1. Pt5Ni2 in I4/mmm, +0.5% uniaxial strain along [110]: GGA-PBEsol mean transverse normal strain -0.201 %
2. Zr$_2$WHfSi$_4$ in Pmm2: HISS softest optical mode frequency at q = 0 (negative if unstable) 33.22 1/cm
3. Al$_3$CoW$_2$ in R-3m: PET-OMAD-S (machine-learned potential) average volume per atom 13.4 Å3/atom
4. K2SnSeTe in P21/m, +1.5% uniaxial strain along [010]: HSE longest Se bond length in the first coordination shell 2.579 Å, mean transverse normal strain -0.311 %
5. Zr3MoSe2Te6 in P2/m: rev-vdW-DF2 mean density of states in a window of roughly ±0.4 eV centred on E$_F$ 0.563 states/eV per atom
6. Pb$_7$Nb$_{10}$ in P-31m, (0001) plane strained biaxially by -2.4%, remaining dimensions unchanged: HSE mean density of states in a window of roughly ±0.4 eV centred on E$_F$ 0.473 states/eV per atom, E$_{strain}$ 24.65 meV atom⁻¹, average in-plane stress (σ$_{xx}$ + σ$_{yy}$)/2 (tensile > 0) -8.458 GPa
7. Al$_2$Se$_3$S$_2$ in Cm, +1% uniaxial strain parallel to [010]: vdW-DF-cx calculated direct band gap 2.067 eV
8. cesium uranate in I4/mmm, +0.75% (001) biaxial strain: r2SCAN+D3(BJ) softest optical mode frequency at q = 0 (negative if unstable) 68.18 1/cm, one-third of the trace of the high-frequency dielectric tensor 3.827, long-wavelength index of refraction (isotropic average) 1.956, optical birefringence (extraordinary minus ordinary) -0.204
9. K5Br4I in C2/m: OFR2 electron effective mass m* 0.38 m_e
10. In$_2$TlCsCl$_4$ in P2/m: MN15-L (remark: doubtful) hole effective mass (harmonic mean over directions) 1.498 m_e
11. Al$_5$ReMn$_2$ in Amm2: LDA (remark: doubtful: it includes the strain energy of another functional's geometry) formation enthalpy -0.15 eV atom⁻¹
12. CuSr$_2$F$_6$ in Cmce: LDA+U magnetic moment 0.11 μB per atom
13. Cr$_2$BaO$_5$ in Pmmn, +3% uniaxial strain parallel to [001]: HISS magnetic moment 0.00 μB per atom
14. C$_2$F$_3$N in P2$_1$/c, under an applied pressure of 1.5 GPa: rVV10 (remark: doubtful) hole effective mass (harmonic mean over directions) 4.870 m_e
15. CuMo$_4$Ti$_5$ in P4/mmm: LDA calculated band gap 0.00 eV
16. WTiS$_2$Se$_2$ in P-3m1, (0001) plane strained biaxially by +1%, remaining dimensions unchanged: HSE06+D3(BJ) mean density of states in a window of roughly ±0.4 eV centred on E$_F$ 0.159 states/eV per atom, E$_{strain}$ 2.959 meV atom⁻¹, average in-plane stress (σ$_{xx}$ + σ$_{yy}$)/2 (tensile > 0) 2.513 GPa
17. TaCoNi2 in P4/mmm: HSE12s average volume per atom 11.6 Å3/atom
18. InRh$_2$Mn in P4/mmm, -2% (001) biaxial strain: GGA-PBEsol mean density of states in a window of roughly ±0.2 eV centred on E$_F$ 0.612 states/eV per atom, avg. Fermi velocity v$_F$ 2.697 10⁵ m/s, degree of spin polarisation around E$_F$ 70.49 %, highest spin magnetic moment among all atomic sites 3.490 μ_B, E$_{strain}$ 8.507 meV atom⁻¹, average in-plane stress (σ$_{xx}$ + σ$_{yy}$)/2 (tensile > 0) -4.197 GPa
19. AuYO$_2$ in P6$_3$/mmc, ε = +3% along [11-20], all other strain components zero: PET-OMAD-S+D3(BJ) (machine-learned potential) E$_{strain}$ 7.667 meV atom⁻¹, uniaxial stress (tension positive) 5.003 GPa
20. Ti$_{17}$O$_{47}$ in P2/m: MS-B86bl magnetic moment 0.41 μB per atom
21. SnNiCu$_2$ in P4/mmm: HISS average volume per atom 13.6 Å3/atom; vs observed: SnNiCu2 (Fm-3m): volume 13.26 Å³/atom (diffraction)
22. ordered Hf$_{0.75}$Zr$_{0.25}$S$_{1.25}$Te$_{0.75}$ in P3m1, +0.8% (0001) biaxial strain: r2SCAN+D3(BJ) lattice parameter along the a axis 3.773 Å, unit cell dimension c 24.92 Å, density ρ 6.325 g/cm^3, avg. NN distance r$_{NN}$ 2.632 Å, min. S–1NN distance 2.530 Å, longest S bond length in the first coordination shell 2.571 Å
23. ScNaS$_2$ in R-3m, -1.5% uniaxial strain parallel to [11-20]: GW (G₀W₀@HSE06) calculated band gap 3.49 eV
24. ordered CBr$_{0.5}$I$_{0.5}$ in C2/c: r2SCAN+D3(BJ) density ρ 3.868 g/cm^3, avg. NN distance r$_{NN}$ 1.696 Å, lattice parameter along the a axis 8.611 Å, b-axis lattice constant 16.78 Å, unit cell dimension c 8.233 Å, angle between the a and c axes of the conventional cell 90.83 °
25. ordered Sn$_{0.25}$Ge$_{0.75}$Se$_{0.75}$Te$_{0.25}$ in Amm2, +1% (100) biaxial strain: HSE calculated band gap 0.48 eV
26. chlorine in I4/mmm: r2SCAN+rVV10 average volume per atom 22.1 Å3/atom; vs observed: Cl (Cmce): volume 27.53 Å³/atom (22 K, diffraction)
27. SnTi$_4$S$_{10}$ in C2/m: SCAN (remark: doubtful: it includes the strain energy of another functional's geometry) formation enthalpy -1.28 eV atom⁻¹
28. monoclinic BaCaV2O7 in C2, #5: GGA-PBEsol average volume per atom 16.0 Å3/atom
29. CuMo$_4$Ti in F-43m: r2SCAN-L average volume per atom 16.5 Å3/atom
30. BiNbO4 in P-1: r²SCAN lattice parameter along the a axis 5.549 Å, b-axis lattice constant 7.655 Å, unit cell dimension c 7.940 Å, density ρ 7.384 g/cm^3, avg. NN distance r$_{NN}$ 1.979 Å, min. O–1NN distance 1.845 Å; vs observed: a = 7.61, b = 5.536, c = 7.919 Å (powder X-ray diffraction, on the paper's own axes); BiNbO4 (phase not stated): density 7.297 g/cm³ (from XRD lattice parameters)
31. NiCo$_2$Fe in I-4m2: MEAM (force field) softest optical mode frequency at q = 0 (negative if unstable) 187.4 1/cm
32. Zr$_4$N$_3$ in R3m, -0.8% (0001) biaxial strain: r²SCAN out-of-plane strain normal to (0001) 0.496 %